fcc gold, no spin by r2SCAN => atomic volume 17.5 Å³/atom; vs experimental value: Au (Fm-3m): volume = 16.96 Å³/atom (diffraction)
orthorhombic Co-Ni-Pt compound Co₄NiPt₄ [Cmcm] by r2SCAN => atomic volume 13.1 Å³/atom
ZrPtGa [P-62c] by r2SCAN => atomic volume 17.6 Å³/atom
orthorhombic lead dioxide [Pbca] by r2SCAN => atomic volume 14.7 Å³/atom; vs experimental value: PbO2 (P42/mnm): volume = 13.88 Å³/atom (diffraction)
In14Ge6SeS28 [P-1] by r2SCAN => atomic volume 23.1 Å³/atom
A15 Ta3Au [Pm-3n] by r2SCAN => atomic volume 17.7 Å³/atom; vs experimental value: volume = 17.78 Å³/atom (diffraction)
Cs2KLi2SiSe2 [P-42m] by r2SCAN+rVV10 => atomic volume 29.4 Å³/atom
orthorhombic gadolinium oxycarbonate [Pbcn] by r2SCAN => atomic volume 12.1 Å³/atom
SrIr4PbGe2Si2 [P4/mmm] by r2SCAN => atomic volume 18.3 Å³/atom
hexagonal cadmium aluminum boride Cd₃Al₇B₁₂ [P-6m2] by r2SCAN => atomic volume 10.7 Å³/atom
monoclinic lead uranium oxide Pb₂U₃O₁₁ [Cm] by r2SCAN => atomic volume 16.2 Å³/atom
triclinic In1 Mg11 S4 Se8 [P1], no spin by HSEsol => atomic volume 25.0 Å³/atom
orthorhombic Mg-Cu compound Mg₂Cu [Fddd] by r2SCAN => atomic volume 17.7 Å³/atom; vs experimental value: volume = 18.22 Å³/atom (diffraction)
orthorhombic Al1 As1 O6 Si1 [P2₁2₁2₁] by r2SCAN+rVV10 => atomic volume 15.2 Å³/atom
K2TiGeO5 [P4/nmm] by r2SCAN => atomic volume 14.9 Å³/atom
tetragonal B2 Ge1 Ru5 W2 [P4/mbm] by r2SCAN => atomic volume 12.4 Å³/atom
tetragonal cesium copper tin sulfide CsCuSnS₃ [I-4m2] by r2SCAN+rVV10 => atomic volume 25.5 Å³/atom
triclinic Al4 Be1 Cu1 Li3 Mg1 S8 Se2 [P1] by r2SCAN => atomic volume 19.8 Å³/atom
MoOsB4 [Pmma] by r2SCAN => atomic volume 9.2 Å³/atom
InNb3O6 [P-62m] by r2SCAN => atomic volume 15.8 Å³/atom
tetragonal lanthanum yttrium aluminum bromide La₂YAlBr₃ [P4/mmm] by vdW-DF2 => atomic volume 34.4 Å³/atom
pyrochlore Gd₂Pd₂O₇ by HSE06 => atomic volume 12.0 Å³/atom
orthorhombic B1 Fe2 O6 Rh1 [Pna2₁] by r2SCAN+U => atomic volume 9.7 Å³/atom
trigonal Ni2 Sb1 Te1 [P-3m1] by r2SCAN => atomic volume 19.0 Å³/atom
rhombohedral Al5 I1 Li1 Sb5 [R3m] by r2SCAN+rVV10 => atomic volume 28.9 Å³/atom
BaSi3O7 [P21/c] by HSE06 => atomic volume 15.2 Å³/atom
orthorhombic ruthenium monosilicide [Pnma] by r2SCAN => atomic volume 13.4 Å³/atom
orthorhombic copper scandium oxide CuSc₃O₆ [Ibca] by r2SCAN => atomic volume 11.5 Å³/atom
TlAsF6 [R-3] by r2SCAN => atomic volume 15.1 Å³/atom
Ba3VO5 [P4/ncc] by r2SCAN => atomic volume 17.6 Å³/atom
tetragonal thallium lead bismuth telluride TlPb₂BiTe₄ [P4/mmm] by r2SCAN => atomic volume 34.3 Å³/atom
orthorhombic Co4 Ge1 Mn4 Ni4 Si3 [Cmmm] by r2SCAN => atomic volume 11.4 Å³/atom